DFT results

Within DFT-r2SCAN, C1 Lu1 (Pm-3m, no. 221) is found to have a shear modulus of 37 GPa and a Young's modulus of 98 GPa.
Within r²SCAN+rVV10, Li1 Rh1 Te2 (P-3m1, no. 164) is found to have a volume of 21 Å³/atom.
Pm2O3 (P-3m1) was studied in DFT-HSE06 (remark: 4f levels left out), where its computed least direct gap equals 5.80 eV.
tetragonal barium carbide was studied in DFT-HSE06, where its computed least direct gap equals 3.47 eV.
C2 Cl5 Th4 (Immm, no. 71) was studied in DFT-r2SCAN, where its energy of formation equals -1.6 eV/atom.
Within DFT-HSE06, Li1 Mg1 O4 V1 (I-4, no. 82) is found to have a computed band gap of 5.4 eV. Experiment gives Li1 Mg1 O4 V1 (Cmcm) a band gap of 3.43 eV (powder, UV-Vis diffuse reflectance).
Within r²SCAN+rVV10 with independent particles and HSE06's gap, at 589 nm, beta-NaFeO2-type lithium gallium selenide (gap: HSE06, wavelength: 589, thickness: 500) is found to have a refractive index at 589 nm, if that lies below the direct gap of 2.45 and a birefringence at 589 nm, if that lies below the direct gap of 0.028.
Within DFT-r2SCAN, Cr2 Si2 U1 (I4/mmm, no. 139) is found to have a largest atomic moment of 2.79 μB, a size of the spin polarisation at Fermi level of 76 % and a lead of parallel spins over the best other order of -198 meV per magnetic atom.
Tl2CaS2 (P-3m1) was studied in DFT-r2SCAN, where its net moment equals 0.0 μB/atom.
Within r²SCAN+U, Al1 Cr1 O6 W1 (P42nm, no. 102) is found to have a largest atomic moment of 2.40 μB, a magnetisation of 0.00 T and a lead of parallel spins over the best other order of -3 meV per magnetic atom.
Within r²SCAN+U, Ag1 Cd1 F16 Mo2 (P-1, no. 2) is found to have a largest atomic moment of 0.55 μB, a magnetisation of 0.00 T and a lead of parallel spins over the best other order of -4.2 meV per magnetic atom.
SiAs2O5 (P21212) was studied in DFT-PBE, where its density equals 2.65 g/cm³, its energy above competing phases equals 63 meV/atom and its cohesive energy equals 4.99 eV/atom.
Within r²SCAN+rVV10, F2 N1 U1 (Cmcm, no. 63) (remark: the magnetic order is undecided) is found to have a largest atomic moment of 0.97 μB, a magnetisation of 0.23 T and a lead of parallel spins over the best other order of 0.0 meV per magnetic atom.
K2Sn(OH)6 (R32) was studied in r²SCAN+rVV10, where its energy of formation equals -1.5 eV/atom.
Within DFT-PBE, Mg2Be3F10 (Pmm2) is found to have an energy of formation of -3.3 eV/atom.
Within DFT-r2SCAN, H9 Zr8 (Fm-3m, no. 225) is found to have a volume of 13 Å³/atom.
Within DFT-r2SCAN, ScFe2 (I4/mmm) is found to have a computed band gap of 0.0 eV.
Cr1 F6 Zr1 (I4/mmm, no. 139) was studied in r²SCAN+U, where its largest atomic moment equals 3.16 μB, its magnetisation equals 0.00 T and its lead of parallel spins over the best other order equals -1 meV per magnetic atom.
Within DFT (HSE06), cubic potassium cobalt fluoride (start: HSE06) is found to have a band gap of the HSE06 run from which G0W0 starts of 5.09 eV.
Cr2 Cs3 F6 H3 (P3m1, no. 156) was studied in r²SCAN+rVV10, where its energy of formation equals -2.2 eV/atom.
Ac1 F2 Li1 Te1 (R3m, no. 160) was studied in a fit to the RPA's screening (on r²SCAN's bands), where its inverse range of the screening equals 1.27 Å⁻¹.
rock-salt SrO (Fm-3m) was studied in DFT-PBE, where its shear modulus equals 55.3 GPa and its Young's modulus equals 136 GPa. In the lab, it shows a shear modulus of 59 GPa (cubic, polycrystal, 293 K) and a Young's modulus of 143 GPa (cubic, polycrystal, 293 K, isotropic average from single-crystal data).
Al2 Yb1 Zn2 (I4/mmm, no. 139) was studied in DFT-r2SCAN, where its bulk modulus equals 76 GPa.
Within DFT-PBE, beryllium diboride (R3m, no. 160) is found to have a volume of 8 Å³/atom.
Pd2 Sr1 Tl2 (I4/mmm, no. 139) was studied in DFT-r2SCAN, where its volume equals 25 Å³/atom.
Na3VO4·3H2O (R3) was studied in r²SCAN+rVV10, where its density equals 2.54 g/cm³, its energy above competing phases equals -31 meV/atom and its cohesive energy equals 4.19 eV/atom.
Within DFT-PBE, BaVNiAs2 (P4/nmm) is found to have a net moment of 0.0 μB/atom.
Within DFT-HSE06, sodium lanthanum sulfide (R-3m, no. 166) is found to have a computed least direct gap of 3.82 eV.
Within r²SCAN+rVV10, Cd2 I6 Sr1 (P-31m, no. 162) is found to have a density of 5.03 g/cm³, an energy above competing phases of 51 meV/atom and a cohesive energy of 2.55 eV/atom.
FeMo2O4(SO4)2 (P-1) was studied in DFT-r2SCAN, where its density equals 3.36 g/cm³, its energy above competing phases equals 54 meV/atom and its cohesive energy equals 4.97 eV/atom.
Within DFT-r2SCAN, Ba2 Cr1 Mo1 O6 (Fm-3m, no. 225) is found to have a net moment of 0.2 μB/atom.
Within DFT-PBE, Li5SbTe (P4/mmm) is found to have a net moment of 0.0 μB/atom.